{"formula": "ordered Hf2Te2.5S0.5", "sg": "C2/m, monoclinic", "xc": "PET-MAD-S 1.6 (machine-learned potential)", "isotropic shear modulus μ (Hill approximation) [GPa]": 34.61, "polycrystalline Young's modulus (Hill) [GPa]": 84.86, "Poisson's ratio from the Hill-averaged bulk and shear moduli": 0.226, "polycrystalline longitudinal sound velocity [km/s]": 3.343, "speed of sound (shear waves, polycrystal) [km/s]": 1.989, "Debye temperature from elastic constants [K]": 220.5}
{"formula": "Ag2 Ga1 Sb1 Se4", "sg": "Aem2, orthorhombic", "xc": "PBEsol", "hole effective mass (harmonic mean over directions) [mₑ]": 0.552, "energy per atom referenced to the I-4 atomic arrangement [meV atom⁻¹]": 24.73}
{"formula": "In2Al2PSb3", "sg": "R3m", "case": "on the lattice of In2Ga2PSb3", "xc": "r²SCAN", "mean NN distance [Å]": 2.625, "⟨d_NN⟩ (Al site, 4-fold coordination) [Å]": 2.637}
{"formula": "Al2 Mg2 Se3 Te2", "sg": "P-3m1, trigonal", "xc": "PET-OMAD-S+D3(BJ) (machine-learned potential)", "B_0 [GPa]": 41}
{"formula": "ordered Rb1.5K0.5CuSb", "sg": "Pm, monoclinic", "xc": "PBEsol", "cell volume per atom [A^3/atom]": 34}
{"formula": "Ba5Mg", "sg": "Cmmm", "xc": "PET-OMat-S (machine-learned potential)", "enthalpy of formation [eV per atom]": 0.0}
{"formula": "Al1 Cu1 Hg2 Se4", "sg": "Cm, monoclinic", "xc": "M06-HF", "computed electronic band gap [eV]": 5.7}
{"formula": "ordered Ba0.5Ca0.5RuO3", "sg": "Pmn2_1, orthorhombic", "case": "at 5 GPa", "xc": "PBEsol", "cell volume per atom [A^3/atom]": 12}
{"formula": "Bi1 Cu6 Sb1 Se8", "sg": "Amm2, orthorhombic", "case": "+2.4% biaxial strain in the (001) plane", "xc": "r²SCAN", "lattice parameter along the a axis [Å]": 8.336, "lattice parameter b [Å]": 8.247, "unit-cell edge length c [Å]": 10.90, "crystallographic density D_x [g/cc]": 5.955, "mean NN distance [Å]": 2.437, "minimum first-shell coordination distance d_min of Sb [Å]": 2.662}
{"formula": "Ag15 Cl3 P4 S16", "sg": "I-43d, cubic", "xc": "HSE06", "computed electronic band gap [eV]": 2.5}
{"formula": "ordered La2Ni3AuSi0.5Ge3.5", "sg": "I-42m, tetragonal", "case": "+1% biaxial strain in the (001) plane", "xc": "HSE06", "electronic density of states near the Fermi level (within about 0.4 eV) [states/eV per atom]": 0.378, "strain energy [meV atom⁻¹]": 1.903, "mean biaxial stress (tension positive) [GPa]": 1.621}
{"formula": "MoP2 (molybdenum diphosphide)", "sg": "Pa-3, cubic", "xc": "r²SCAN", "electronic density of states near the Fermi level (within about 0.4 eV) [states/eV per atom]": 0.667, "spin polarisation of the electronic states near the Fermi level [%]": 49.70, "isotropic shear modulus μ (Hill approximation) [GPa]": 9.14, "polycrystalline Young's modulus (Hill) [GPa]": 26.74, "highest spin magnetic moment among all atomic sites [Bohr magnetons]": 1.980, "energy per atom referenced to the C2/m structure [meV atom⁻¹]": 617.9}
{"formula": "Ag2 Cu1 Sc3", "sg": "P-3m1, trigonal", "xc": "HISS", "cell volume per atom [A^3/atom]": 19}
{"formula": "Ag3 Ni4", "sg": "I4/mmm, tetragonal", "xc": "PBEsol", "electronic density of states near the Fermi level (within about 0.2 eV) [states/eV per atom]": 1.244, "spin polarisation of the electronic states near the Fermi level [%]": -71.41, "highest spin magnetic moment among all atomic sites [Bohr magnetons]": 0.557}
{"formula": "C8H28F6N2O4V2", "sg": "P-1", "case": "at 2 GPa", "xc": "optB88-vdW", "remark": "doubtful: it relaxed to a cell whose proportions differ from the given one's by over 8%", "cell volume per atom [A^3/atom]": 8}
{"formula": "Ac1 La1 Se1 Te3 Tl2", "sg": "C2/m, monoclinic", "case": "+1% biaxial strain in the (001) plane", "xc": "r²SCAN", "hole effective mass (harmonic mean over directions) [mₑ]": 0.323, "strain energy [meV atom⁻¹]": 1.161, "mean biaxial stress (tension positive) [GPa]": 0.484}
{"formula": "SrPb2N2", "sg": "P-3m1", "xc": "r²SCAN", "elastic constant C33 [GPa]": 31.78, "elastic constant C44 [GPa]": 12.01, "Poisson's ratio from the Hill-averaged bulk and shear moduli": 0.241, "polycrystalline longitudinal sound velocity [km/s]": 2.884, "speed of sound (shear waves, polycrystal) [km/s]": 1.684, "Debye temperature from elastic constants [K]": 201.3}
{"formula": "Mo1 Re1 S6 Ti1", "sg": "P3m1, trigonal", "xc": "rVV10", "electronic density of states near the Fermi level (within about 0.2 eV) [states/eV per atom]": 0.496, "spin polarisation of the electronic states near the Fermi level [%]": 18.04, "highest spin magnetic moment among all atomic sites [Bohr magnetons]": 0.138}
{"formula": "Al1 Ru1 Ti1", "sg": "Amm2, orthorhombic", "case": "+1.5% uniaxial strain along [001]", "xc": "PET-OMAD-S (machine-learned potential)", "strain energy [meV atom⁻¹]": 1.987, "stress along the uniaxial loading direction (positive for tension) [GPa]": 2.858}
{"formula": "Ge2 Ir1", "sg": "C2/m, monoclinic", "xc": "r²SCAN", "cell volume per atom [A^3/atom]": 16}
{"formula": "B1 Te1", "sg": "Fmm2, orthorhombic", "case": "+1.12% shear strain between [010] and [100]", "xc": "HSE06+BSE", "E_b^exc of the direct-exciton ground state [eV]": 0.315, "n(589 nm) with excitonic effects": 3.336}
{"formula": "Co4 Fe1 Sn1 Zn2", "sg": "P4/mmm, tetragonal", "xc": "r²SCAN", "remark": "doubtful", "cell volume per atom [A^3/atom]": 12}
{"formula": "AgMnF3", "sg": "Pm-3m", "case": "on the lattice of AgZnF3", "xc": "r²SCAN", "mean NN distance [Å]": 2.161, "⟨d_NN⟩ (Mn site, 6-fold coordination) [Å]": 1.995}
{"formula": "Au1 Cu3", "sg": "Pmm2, orthorhombic", "xc": "RPA@r²SCAN", "enthalpy of formation [eV per atom]": 0.0, "expt.": "Au1 Cu3 (Pm-3m): formation enthalpy = -29 kJ/mol, or -0.074 eV/atom (320 K)"}